Computed values

Crystal; Symmetry; System; measured; Functional; Remark; Result
Sr2CuFeO3Se; P4/nmm; fixed Ca2CuFeO3Se cell; unstrained Sr2CuFeO3Se (P4/nmm): ordered moment = 4.07 μB (for Fe, 1.5 K, neutron powder diffraction); hybrid DFT (HSE06); -; maximum atom-resolved spin moment 4.140 Bohr magnetons
Mg2Sc2Co; I4/mmm; -; -; DFT-LDA; -; formation energy from the elements -0.2 eV per atom
Zr4Pd4In2BiSb; I-4; -; -; hybrid DFT (HSE06); -; calculated minimum direct energy gap 0.660 eV
AgPd7Al8; Cm; -; -; AM05; -; calculated band gap E_g 0.0 eV
Ba4Pd; Pm-3m; -; -; hybrid DFT (HSE06); -; "density of electronic states g(E) within roughly 0.2 eV on either side of the Fermi level 0.713 states/eV per atom; Voigt–Reuss–Hill shear modulus 8.03 GPa; E_VRH 20.21 GPa; C11 23.81 GPa; C12 9.02 GPa; C44 8.48 GPa"
Ca8Te3SeH8; C2/m; -; -; hybrid DFT (HSE06); -; calculated minimum direct energy gap 2.015 eV
Co4ZnAl3; P4/mmm; fixed Co4ZnGa3 cell; -; DFT (PBEsol); -; "density of electronic states g(E) within roughly 0.2 eV on either side of the Fermi level 0.332 states/eV per atom; Voigt–Reuss–Hill shear modulus 116.0 GPa; E_VRH 286.9 GPa; C11 294.1 GPa; C12 124.7 GPa; C13 126.0 GPa"
Pt2Ge3; P-3m1; -; -; WC; -; calculated band gap E_g 0.0 eV
MnTiF6; Fm-3m; -; -; MACE-MPA-0 (machine-learned potential); -; B_0 89 GPa
InAl3P2SbAs; Cm; -2% biaxial strain in the (100) plane; -; DFT (r2SCAN); -; "m_h* (harmonic average over directions) 0.263 m_e; E(ε) − E(0) 10.05 meV/atom; average in-plane normal stress (+ tensile, − compressive) -3.391 GPa"
W3Se2Te4; P3m1; -0.8% uniaxial strain along [1-100]; -; r²SCAN+rVV10; -; "m_h* (harmonic average over directions) 0.641 m_e; E(ε) − E(0) 0.763 meV/atom; longitudinal stress in uniaxial tension (+) or compression (−) -1.206 GPa"
NiGa3; P42/mnm; -; -; DFT (PBEsol); -; formation energy from the elements -0.2 eV per atom
C2H5N3O3; Cc; at 4 GPa; -; vdW-DF3-opt1; doubtful; m_e* 2.24 m_e
C14 TaCo2; P63/mmc; +3.6% biaxial strain in the (10-10) plane; unstrained TaCo2 (Fd-3m): volume = 12.59 Å³/atom (diffraction); EAM (force field); -; cell volume per atom 14 Å³/atom
Sn2TiS4Se2; P3m1; -; -; r²SCAN+D3(BJ); -; cell volume per atom 23 Å³/atom
RuAuF6; R-3m; -; -; DFT (r2SCAN); -; magnetic moment 0.4 μ_B/atom
Fe6BSi2; P-62m; +1.5% biaxial strain in the (0001) plane; -; PBEsol+DMFT; -; "largest long-lived d-shell local moment in the paramagnetic state 1.511 Bohr magnetons; largest instantaneous d-shell magnetic moment 2.141 Bohr magnetons; quasiparticle mass enhancement 3.402"
Zn4HgS4Te; Cm; -; -; DFT (r2SCAN); -; formation energy from the elements -0.7 eV per atom
beta-MoGe2; I4/mmm; -0.8% uniaxial strain along [110]; unstrained MoGe2 (phase not stated): band gap = 0 eV (metallic, no gap); DFT-LDA; -; calculated band gap E_g 0.0 eV
Cu3BS4; I-42m; -; -; DFT-LDA; doubtful: it includes the strain energy of another functional's geometry; formation energy from the elements -0.4 eV per atom
L12 TiCo3; Pm-3m; -1.5% biaxial strain in the (110) plane; -; WC; -; magnetic moment 0.0 μ_B/atom
UNi2Ge2; I4/mmm; -; -; DFT (PBEsol); -; formation energy from the elements -0.4 eV per atom
In3Al3Sb2As4; P3m1; -; -; GW (G0W0 from HSE06); -; "calculated minimum direct energy gap 1.101 eV; median photon energy of the optical transitions 4.646 eV"
BaLaFeNbO6; Cm; -; -; DFT (PBEsol); -; "density of electronic states g(E) within roughly 0.2 eV on either side of the Fermi level 0.349 states/eV per atom; spin polarization near E_F -100 %; maximum atom-resolved spin moment 3.587 Bohr magnetons"